First-principles data

Crystal, Symmetry, Case, measured, Functional, Remark, Result
AsTe2, C2/m, -, -, HSE06+D3, -, mean distance from the Te site to its first shell of neighbours 2.677 Å
CH3N3O2S, P-1, +1% [001] uniaxial strain, -, r2SCAN+D3(BJ), doubtful, hole mass (harmonic mean over directions) 4.630 m_e
Cd2Hg2Se3S, Pm, -, -, HSE06 hybrid DFT, -, onset of strong absorption (10 per μm) 2.440 eV; reflectance at 589 nm 21.09 %; refractive index at 589 nm 2.663; extinction coefficient at 589 nm 0.284; refractive index at 193 nm 2.330; extinction coefficient at 193 nm 1.817
Sr2UCu2S5, C2/m, -, -, MACE-MPA-0 (machine-learned potential), -, volume 21.9 Å³/atom
SrMnNiAs2, I-4m2, -, -, DFT (PBEsol), -, net magnetic moment 0.58 μB/atom
NbW3SSe7, P3m1, -, -, HSE12s, -, calculated band gap 0.00 eV
Cs2WCl4I2, I4/mmm, -, -, r2SCAN meta-GGA, -, formation energy -1.40 eV/atom
Ag4Pt, R-3m, -, -, DFT (PBEsol), -, density of states within about 0.2 eV of the Fermi level 0.307 states/eV per atom; shear modulus (Hill average) 43.49 GPa; Young's modulus (Hill average) 118.8 GPa; elastic constant C11 233.5 GPa; elastic constant C12 121.9 GPa; elastic constant C13 100.5 GPa
C14H16Cu2N8S4, P-1, at 2 GPa, "C14H16Cu2N8S4 (P-1) at ambient pressure: volume = 11.05 Å³/atom (100 K, diffraction)", r2SCAN+D3(BJ), -, volume 9.7 Å³/atom
NiSb4Te7, P-3m1, at 4 GPa, -, WC, "doubtful: the average over energy may be far from the value at the Fermi level itself, and can even change the other way", density of states within about 0.4 eV of the Fermi level 0.458 states/eV per atom
CsPo, P6_3/mmc, -, -, PET-MAD-S 1.6 (machine-learned potential), -, lowest optical phonon at the zone centre (negative if imaginary) 34.79 cm⁻¹
Ag7AuAl2Sb, Cm, -, -, WC, -, density of states within about 0.4 eV of the Fermi level 0.295 states/eV per atom
In2NbBr6, C2/m, -, -, MACE-MPA-0 (machine-learned potential), -, formation energy -0.97 eV/atom
CsAgAu2Se2, C2/m, (001)-plane biaxial strain: +0.8%, -, HSE06 hybrid DFT, -, longest distance from Ag to its first shell of neighbours 2.526 Å; strain normal to the (001) plane -1.470 %
Mg2Cd3ZnS6, P2/m, -, -, r2SCAN meta-GGA, -, volume 19.2 Å³/atom
Pt2Mo-type VNi2, Immm, +3.6% biaxial strain in the (001) plane, -, optB86b-vdW, -, density of states within about 0.2 eV of the Fermi level 0.964 states/eV per atom; mean Fermi velocity 3.218 10⁵ m/s
nitronium nitrate (dinitrogen pentoxide), -, -, volume = 11.89 Å³/atom (diffraction), r2SCAN+D3(BJ), -, volume 11.3 Å³/atom
Mg3HfTi2Ag6, Cmmm, with the lattice vectors of Mg3HfTi2Pd6, -, HSE06 hybrid DFT, -, net magnetic moment 0.25 μB/atom
Ti4InGaC2, R-3m, -, -, DFT (PBEsol), -, bulk modulus 142 GPa
Pd2CuSn4, R-3m, "(11-20) plane strained biaxially by +3%, remaining dimensions unchanged", -, DFT (PBEsol), -, calculated band gap 0.00 eV
fluorite-type PtSn2, Fm-3m, +1.5% biaxial strain in the (111) plane, -, PET-OMat-S (machine-learned potential), -, "energy relative to the unstrained cell 0.552 meV/atom; mean in-plane stress, positive in tension 0.470 GPa"
scandium(III) selenide, Fddd, (001)-plane biaxial strain: -2%, -, SG4, -, volume 22.5 Å³/atom
PtCo5Al6, Cmmm, at 8 GPa, -, DFT (PBEsol), -, volume 11.4 Å³/atom
Mg8SeTe7, Pmm2, -, -, HSE06 hybrid DFT, -, calculated smallest direct gap 3.047 eV; hole mass (harmonic mean over directions) 0.448 m_e